DFT results

With MS-B86bl, we obtain for WGe₂ (space group I4/mmm, tetragonal) a volume of 15 Å³ per atom. Calculations on Zr3SSe3Te2 (space group P3m1) with r2SCAN+rVV10 yield a volume of 27 Å³ per atom. Calculations on CuSbSn (space group P4/nmm) with r2SCAN+rVV10 yield a volume of 23 Å³ per atom. Calculations on ordered Cd₀.₅Zn₀.₅S (space group R3m, rhombohedral) with HISS yield a volume of 22 Å³ per atom. With HSE06, we obtain for Y2GeSe (space group R-3m) a volume of 25 Å³ per atom. Calculations on ordered BCl₀.₅Br₂.₅ (space group Pm, monoclinic) (under 2 GPa pressure) with PET-MAD-S 1.6+D3(BJ) (machine-learned potential) yield a volume of 25 Å³ per atom. Calculations on Ag2WS4 (space group I-42m) with r2SCAN+rVV10 yield a volume of 24 Å³ per atom. With SCAN, we obtain for Ti2Ni (space group I4/mmm) a volume of 14 Å³ per atom. Experiment gives Ti2Ni (Fd-3m) a volume of 14.94 Å³/atom (diffraction). Calculations on TaCo₂ (space group Cmmm, orthorhombic) with HSE06 yield a volume of 12 Å³ per atom. Experiment gives TaCo2 (Fd-3m) a volume of 12.59 Å³/atom (diffraction). With HSE06+D3(BJ), we obtain for ZrTe₂ (space group R3̄m, rhombohedral) (uniaxially strained by +1.2% along [112̄0]) a volume of 29 Å³ per atom. With LC-ωPBE, we obtain for MgO a volume of 9 Å³ per atom. As measured, MgO (Fm-3m) has a volume of 9.28 Å³/atom (77 K, diffraction). Calculations on SnGe5 (space group Imm2) (+4.5% biaxial strain in the (010) plane) with LDA yield a volume of 25 Å³ per atom.